First-principles data

According to r²SCAN+rVV10, KClO4 in Pnma has a lattice constant a of 8.676 Å, a lattice constant b of 5.550 Å and a lattice constant c of 7.136 Å. As measured, KClO4 (Pnma) has a = 8.768, b = 5.624, c = 7.204 Å (120 K, diffraction, on the paper's own axes).

At the revTPSS level, beryllium orthosilicate (Be2SiO4) in R-3, no. 148 shows a volume of 9 Å³ per atom. When it is measured, the volume is 8.82 Å³/atom (diffraction).